| compound | space group | case | functional | remark | result | observed |
|---|---|---|---|---|---|---|
| PdMg | R-3m, rhombohedral | - | GGA-PBE | - | cell volume per atom 17 Å^3/atom | PdMg (Pm-3m): volume 15.19 Å³/atom (diffraction) |
| WMoSe2Te2 | P3m1, trigonal | (0001)-plane biaxial strain: +2.25% | rVV10 | - | lowest optical-branch frequency at the BZ center (negative for an imaginary mode) 13.85 cm^-1 | - |
| BaLaMn2O6 | P4/mmm | no spin | LDA | doubtful: it includes the strain energy of another functional's geometry | energy referenced to the solution from a ferromagnetic initial guess 679.6 meV per Mn atom | - |
| PdSeS | P21/c | +1.5% shear strain between [010] and [100] | GGA-PBEsol | - | average nearest-neighbor distance ⟨d_NN⟩ 2.277 angstrom; shortest S–neighbor distance in the first coordination shell 2.114 angstrom; maximum distance from S to its first-shell neighbors 2.340 angstrom | - |
| SnGeSiN4 | Pm, monoclinic | (100)-plane biaxial strain: -0.5% | GGA-PBE | - | total energy per atom referenced to zero strain 0.521 meV atom⁻¹; avg. in-plane stress (+ = tension) -1.181 GPa | - |
| silver chloride | P6_3mc, hexagonal | - | HSE06 | - | calculated direct band gap 2.784 eV | AgCl (Fm-3m): smallest direct gap 5.15 eV |
| antiperovskite Fe3GaC | - | - | GGA-PBE | - | lowest optical-branch frequency at the BZ center (negative for an imaginary mode) 152.4 cm^-1 | - |
| ScInN2 | P3m1, trigonal | - | SevenNet-0 (machine-learned potential) | without LO-TO splitting | top zone-centre optical mode 552 cm^-1 | - |
| 4H-zinc sulphide | P6_3mc, hexagonal | - | rSCAN | - | calculated direct band gap 2.743 eV | band gap 3.85 eV (4H) |
| SnGeSi2O8 | P2/m, monoclinic | +1% axial strain in the [010] direction | GGA-PBE | without LO-TO splitting | top zone-centre optical mode 862 cm^-1 | - |
| HgZn5Se6 | Pm, monoclinic | (001)-plane biaxial strain: -1% | LDA | - | directionally averaged hole effective mass (harmonic mean) 0.168 mₑ; total energy per atom referenced to zero strain 1.848 meV atom⁻¹; avg. in-plane stress (+ = tension) -1.307 GPa | - |
| SrSn2Si2 | P-3m1, trigonal | - | r²SCAN | doubtful | density of states N(E) averaged over approximately E_F ± 0.2 eV 0.247 states/eV per atom | - |
| β-tin nitride | P6_3/m, hexagonal | - | r2SCAN+D3(BJ) | - | CBM effective mass 0.11 mₑ | - |
| Li3Ag3PAs | P3m1 | - | MACE-MPA-0 (machine-learned potential) | - | bulk modulus B_0 55 GPa | - |
| cubic VFeSb | - | - | r²SCAN | - | bulk modulus B_0 175 GPa | - |
| LiZnC12 | P6/mmm, hexagonal | (11-20)-plane biaxial strain: -0.8% | GGA-PBE | - | density of states N(E) averaged over approximately E_F ± 0.4 eV 0.133 states/eV per atom; total energy per atom referenced to zero strain 1.572 meV atom⁻¹; avg. in-plane stress (+ = tension) -2.375 GPa | - |